PBE0 run on chalcopyrite ZnSnAs2 (space group I-42d), Re substituting for Sn, 1 in 8 finished: calculated largest spacing between adjacent energy levels near the Fermi level = 1.006 eV, calculated gap between the highest occupied and lowest unoccupied levels = 1.006 eV, net magnetic moment of the simulation cell (spin only) = 1 Bohr magnetons, largest local magnetic moment (spin contribution) = 0.636 Bohr magnetons; vs measured: undoped ZnSnAs2 (I-42d): band gap 0.7 eV (polycrystal, thermal gap from Arrhenius slope of high-temperature conductivity)
MACE-MPA-0 (machine-learned potential) run on hexagonal InVSe2 (space group P-6m2), Cd_In defect, 1 out of 9 finished: substitution energy E_sub = 0.07 eV
LDA run on monoclinic Ag6Al5 (space group Cm), Pb_Al defect (next to 4 Ag and 8 Al), 1 out of 15 (remark: doubtful: it includes the strain energy of another functional's geometry) finished: substitution energy E_sub = 1.18 eV
HSE06 run on rhombohedral SnGe2Si9 (space group R3), C_Ge defect (site 2 of 2), 1 out of 8 finished: calculated largest spacing between adjacent energy levels near the Fermi level = 0.957 eV, calculated gap between the highest occupied and lowest unoccupied levels = 0.957 eV